Simulation summary

orthorhombic Cs3Au2I in Immm, #71, uniaxial [001] strain of -1%; r²SCAN+SOC; energy relative to the unstrained structure 0.113 meV per atom; σ_uniaxial (tensile > 0) -0.070 GPa
inverse perovskite La3InO; r²SCAN+SOC; density of states N(E) averaged over approximately EF ± 0.2 eV 0.630 states/eV per atom
monoclinic Cu2ZnSnSe3Te in Cm, #8; TM; density of states N(E) averaged over approximately EF ± 0.2 eV 0.055 states/eV per atom
monoclinic Ba2CaO3 in C2/c, #15, sheared by +1.2% between the [001] and [010] axes; DFT-r2SCAN; total (electronic + ionic) dielectric constant 22
cubic strontium oxide in F-43m, #216, keeping the BaO lattice; HSE06+BSE; lowest direct exciton binding energy 0.698 eV; first bright exciton energy EX 3.178 eV; refractive index n at 589 nm with electron-hole interaction 2.059; vs expt.: unstrained SrO (rock-salt, Fm-3m): refractive index 1.88 (at 535 nm)
tetragonal ZnAc2O4 in I4/mmm, #139; DFT-PBEsol; average electron effective mass 0.49 m₀
tetragonal ZrInAl2 in P4/mmm, #123; DFT-r2SCAN; density of states N(E) averaged over approximately EF ± 0.2 eV 0.486 states/eV per atom; orientationally averaged unscreened plasma frequency 6.492 eV; free-carrier plasma energy in the ab plane 6.404 eV; c-axis unscreened plasma energy 6.666 eV; direction-averaged ρλ 9.981 10⁻¹⁶ Ω m²; basal-plane ρλ 9.993 10⁻¹⁶ Ω m²
monoclinic Na2TiCrS4 in P2/m, #10; DFT-HSE06 (remark: doubtful); computed band gap 1.4 eV
Sc2TiZn in P4/mmm; PET-MAD-S 1.6 (machine-learned potential); compression modulus 72 GPa
Cd4S3Te in P3m1; DFT-PBEsol (remark: doubtful); 300 K lattice thermal conductivity (LTC) transverse to the c axis 4.210 W/m-K
Nb5Cr in Cmmm, at 20 GPa; PET-OMat-S (machine-learned potential) (remark: without LO-TO splitting); top zone-centre optical mode 286 cm^-1
Sr4CaTe5 in I4/mmm; DFT (LDA) (remark: doubtful: it includes the strain energy of another functional's geometry); enthalpy of formation -1.7 eV/atom
cubic TiCu3S4 in P-43m, #215; SOGGA; atomic volume 19 Å³/atom
cubic Mg4TeSe3 in Pm-3m, #221, -2% biaxial strain parallel to (111); PBEsol+D3(BJ)-ATM; energy relative to the unstrained structure 7.152 meV per atom; average in-plane stress (σxx + σyy)/2 (tensile > 0) -2.822 GPa
monoclinic Ti3CN2 in Cm, #8; TPSS; computed band gap 0.0 eV
rhombohedral Rh4Bi4Se3S in R3, #146; DFT-HSE06; atomic volume 20 Å³/atom
hexagonal RbY2TlSe4 in P-6m2, #187; DFT-r2SCAN; enthalpy of formation -1.8 eV/atom
monoclinic Zr8AgAuIn2 in C2/m, #12, +2% biaxial strain parallel to (001); DFT-r2SCAN (remark: doubtful); energy relative to the unstrained structure 5.545 meV per atom
orthorhombic Cd3Ag in Cmmm, #65; HISS; min. optical phonon freq. at Γ (imag. as negative) 49.20 cm^-1
monoclinic NaAgNb6O16 in C2, #5; DFT-PBEsol; average electron effective mass 1.47 m₀
rhombohedral SrMgCu2 in R3m, #160, keeping the SrMgZn2 lattice; optB86b-vdW; computed band gap 0.0 eV
YScCTe in P-6m2; PET-OMAD-S (machine-learned potential); C44 75.86 GPa; Hill-averaged Poisson ratio 0.223; speed of sound (longitudinal, polycrystalline) 5.612 km s⁻¹; transverse sound velocity vt of the polycrystalline aggregate 3.350 km s⁻¹; ΘD (elastic) 409.5 K
monoclinic Cd2Hg2SeS2Te in Pm, #6, uniaxial [010] strain of +1%; DFT-PBEsol; atomic volume 28 Å³/atom
monoclinic AlInSi2O7 in C2, #5; DFT-r2SCAN; total (electronic + ionic) dielectric constant 14
trigonal SrCa2S3 in P-3m1, #164; DFT-PBEsol; atomic volume 24 Å³/atom
CaBr2 in Fm-3m; TM; atomic volume 30 Å³/atom; vs expt.: CaBr2 (Pnnm): volume 32.74 Å³/atom (diffraction)
tetragonal Co5Al4Ge in P4/mmm, #123; DFT-PBEsol; min. optical phonon freq. at Γ (imag. as negative) 91.24 cm^-1
BaLaZn2Si2 in P-3m1, +2% biaxial strain in the (0001) plane; DFT-r2SCAN; min. optical phonon freq. at Γ (imag. as negative) 71.86 cm^-1
monoclinic Ag2In in C2/c, #15; HISS; density of states N(E) averaged over approximately EF ± 0.4 eV 0.241 states/eV per atom
trigonal In3P2Sb in P3m1, #156, keeping the In3P2As lattice; DFT-r2SCAN; mean nearest-neighbor separation 2.539 Å; mean distance between the antimony site and the 4 closest atoms 2.702 Å
trigonal Re2MoS5Te in P3m1, #156; HISS; maximum atom-resolved spin moment 0.854 Bohr magnetons
B2 cobalt aluminide, +1% biaxial strain parallel to (111); DFT-PBEsol; density of states N(E) averaged over approximately EF ± 0.2 eV 0.504 states/eV per atom; average Fermi velocity 3.022 10⁵ m/s; energy relative to the unstrained structure 3.108 meV per atom; average in-plane stress (σxx + σyy)/2 (tensile > 0) 4.316 GPa